Simulation summary

TaRbI₆ in R3̄, rhombohedral / HSE06 / calculated minimum direct band gap: 1.80 eV / calculated E_g^SOC: 1.28 eV
K3NO4 in Pnma / HSE06 / calculated minimum direct band gap: 5.41 eV / volumetric mass density: 2.60 g/cm³ / decomposition energy (negative if stable): -57 meV/atom
CaPr2Te4 in I-42d / HSE06 (remark: 4f levels left out) / calculated minimum direct band gap: 1.74 eV / calculated E_g^SOC: 1.44 eV
Bi₂LuO₄Br in P4/mmm, tetragonal / HSE06 / calculated minimum direct band gap: 2.83 eV / calculated E_g^SOC: 2.15 eV
ZnCa₃O₄ in P4/mmm, tetragonal / HSE06 / calculated minimum direct band gap: 4.32 eV
ScAgO₂ in P6₃/mmc, hexagonal / HSE06 / calculated minimum direct band gap: 4.24 eV / calculated E_g^SOC: 3.57 eV / volumetric mass density: 5.54 g/cm³ / decomposition energy (negative if stable): -28 meV/atom [experiment: ScAgO2 (R-3m): optical gap = 3.8 eV (powder, diffuse reflectance)]
wurtsalt ZrZnN₂ / HSE06 / calculated minimum direct band gap: 3.94 eV / calculated E_g^SOC: 3.20 eV
RhNaSe₂ in R3̄m, rhombohedral / HSE06 / calculated minimum direct band gap: 1.82 eV / calculated E_g^SOC: 1.48 eV
PtSe in P4₂/mmc, tetragonal / HSE06 / calculated minimum direct band gap: 1.26 eV
BiAlCdTe in R3m, rhombohedral / HSE06 / calculated minimum direct band gap: 0.58 eV / volumetric mass density: 5.90 g/cm³ / decomposition energy (negative if stable): 4 meV/atom
MgSnN₂ (magnesium tin nitride) in R3̄m, rhombohedral / HSE06 / calculated minimum direct band gap: 3.42 eV / calculated E_g^SOC: 3.15 eV [experiment: MgSnN2 (alloy, Fm-3m): band gap = 2.3 eV]
ordered SnTe₀.₂₅Se₀.₇₅ in Pmn2₁, orthorhombic / HSE06 / calculated minimum direct band gap: 0.50 eV / calculated E_g^SOC: 0.35 eV
CdAg₂GeSe₄ in I4̄, tetragonal / r2SCAN / calculated minimum direct band gap: 0.58 eV
Au₂BaSiSe₄ in I222, orthorhombic / HSE06 / calculated minimum direct band gap: 1.93 eV / calculated E_g^SOC: 1.60 eV / volumetric mass density: 6.45 g/cm³ / decomposition energy (negative if stable): -8 meV/atom
2H-CuYO₂ in P6₃/mmc, hexagonal / HSE06 / calculated minimum direct band gap: 4.07 eV / calculated E_g^SOC: 3.95 eV / volumetric mass density: 5.00 g/cm³ / decomposition energy (negative if stable): -16 meV/atom [experiment: CuYO2 (phase not stated): optical gap = 3.5 eV]
ZnGaAlS4 in I-4 / HSE06 / calculated minimum direct band gap: 4.13 eV / calculated E_g^SOC: 4.11 eV
Cu₂SrO₂ in I4₁/amd, tetragonal / HSE06 / calculated minimum direct band gap: 3.19 eV / calculated E_g^SOC: 3.14 eV [experiment: band gap = 3.3 eV, band gap = 3.2 eV (p-type)]
Sr₁₀O₂₅P₆ in P3, trigonal / HSE06 / calculated minimum direct band gap: 4.26 eV / calculated E_g^SOC: 4.25 eV
Sr3BiBr3 in I4132 / HSE06 / calculated minimum direct band gap: 2.10 eV / calculated E_g^SOC: 1.72 eV
Na3Sr2SbO6 in C2/m / HSE06 / calculated minimum direct band gap: 4.03 eV / calculated E_g^SOC: 4.02 eV
Hf₂Ba₃O₇ in I4/mmm, tetragonal / HSE06 / calculated minimum direct band gap: 5.28 eV / volumetric mass density: 7.72 g/cm³ / decomposition energy (negative if stable): -1 meV/atom
CdAlAsSe in R3m / HSE06 / calculated minimum direct band gap: 2.02 eV
OsSbTe in P21/c / HSE06 / calculated minimum direct band gap: 1.97 eV
MoAl₂O₆ in P4₂/mnm, tetragonal / HSE06 / calculated minimum direct band gap: 2.34 eV / volumetric mass density: 4.77 g/cm³ / decomposition energy (negative if stable): 107 meV/atom
Sr2YTaO6 in I4/m / HSE06 / calculated minimum direct band gap: 5.51 eV / calculated E_g^SOC: 5.39 eV [experiment: Sr2YTaO6 (P21/c): optical gap = 4.7 eV (at room temperature, from the onset of optical absorption)]
alpha-cristobalite silica in P4₁2₁2, tetragonal / HSE06 / calculated minimum direct band gap: 7.41 eV / volumetric mass density: 2.20 g/cm³ / decomposition energy (negative if stable): -374 meV/atom [experiment: density = 2.26 g/cm³ (cristobalite, X-ray density, phase in fly ash sintered at 1200 C, X-ray diffraction); SiO2 (P42/mnm): optical gap = 8.75 eV (single crystal, 290 K, optical absorption threshold)]
ordered Mg₀.₇₅Cd₀.₂₅Se in P4̄3m, cubic / HSE06 / calculated minimum direct band gap: 2.98 eV / calculated E_g^SOC: 2.85 eV / volumetric mass density: 3.86 g/cm³ / decomposition energy (negative if stable): 5 meV/atom
Rb4CdP2 in R-3m / HSE06 / calculated minimum direct band gap: 1.51 eV / calculated E_g^SOC: 1.33 eV
Ba2ZnTeO6 in Fm-3m / HSE06 / calculated minimum direct band gap: 2.67 eV
Nb₂Ba₄O₉ in P6₃/m, hexagonal / HSE06 / calculated minimum direct band gap: 5.16 eV / calculated E_g^SOC: 5.16 eV
MoYN₂ in P1̄, triclinic / HSE06 / calculated minimum direct band gap: 1.17 eV
Li₄OI₂ in I4/mmm, tetragonal / HSE06 / calculated minimum direct band gap: 5.59 eV